Simulation summary

* trigonal BaH₃N₃Sr₅ (P31m): PBEsol orientationally averaged electronic relative permittivity εr,∞ 6.550, zero-frequency electronic refractive index (directional average) 2.559
* CrNa₃O₄, slab model of the (100) surface, thickness ≈ 10 Å, indices referred to the ordered cell, Se substituted for the outermost O: r²SCAN ionization energy 5.07 eV
* tetragonal Ge₂Ni₇Si(100) surface (I4/mmm), 3.6 Å thick film: r²SCAN average nearest-neighbour interatomic distance 2.273 Å, slab thickness between the outermost nuclei 1.930 Å, shortest nearest-neighbor distance 2.260 Å
* CdI2 (P-3m1): GLLB-SC calculated energy band gap 3.62 eV; vs experimental value: CdI2 (phase not stated): band gap = 3.1 eV (bulk)
* rhombohedral In₄Pt₃ (R3̄m), neutral platinum interstitial, supercell of 28 atoms, under indium-rich conditions: PET-MAD-S 1.6 (machine-learned potential) defect formation energy 1.25 eV
* monoclinic Hg₈Mg₂S₂SeTe₇ (Pm): PET-MAD-S 1.6 (machine-learned potential) average volume per atom 32.5 Å^3/atom
* chalcopyrite magnesium silicon arsenide (I4̄2d), gold-on-silicon substitution, 1 of 8 replaced: HSE06 calculated maximum gap around the Fermi energy 1.354 eV, calculated energy gap between occupied and unoccupied states 0.000 eV; vs experimental value: undoped MgSiAs2 (I-42d): band gap = 1.83 eV
* monoclinic MnMo₂V₆ (C2/m): HSE06 calculated energy band gap 0.00 eV
* rhombohedral Au₆CoGa₆Ni₂ (R3): HISS calculated energy band gap 0.00 eV
* monoclinic AsSSe₆Sn₃Ti (Pm), intermediate pair: LDA (remark: doubtful: it includes the strain energy of another functional's geometry) E_int of the pair (< 0 for attraction) -0.514 eV
* tetragonal CoCu₂Ru (P4/mmm), manganese-on-ruthenium substitution, 1 of 9 replaced: r²SCAN unit cell dimension a 2.510 Å, length of lattice vector c 7.669 Å, average bond length at the dopant site (12 nearest neighbors) 2.612 Å, relative change in volume per atom -0.557 %
* cubic AsBr₆Fr₂Na(110) surface (Fm3̄m), 11.7 Å thick film: HSE06 conduction band minimum below the vacuum level 3.41 eV
* TaWCN (P-6m2), (11-20) surface, 7.3 Å film: HSE06 calculated energy band gap 0.00 eV
* tetragonal As₄GaIn₄N (I4̄), neutral indium vacancy defect, 30-atom simulation cell: r²SCAN (remark: doubtful: the result may have an error that comes from the set-up or the analysis) avg. 1NN radial relaxation around the defect (+ outward, − inward) 0.308 Å
* Fe5Ni6Ge, (001) film, about 10 Å thick (on the ordered crystal's own axes), with Cr for the outermost Fe: PBEsol electron work function 4.53 eV
* monoclinic La₆PtSe₅ (C2/m): r2SCAN+SOC density of states within about 0.4 eV of the Fermi energy 0.592 states/eV per atom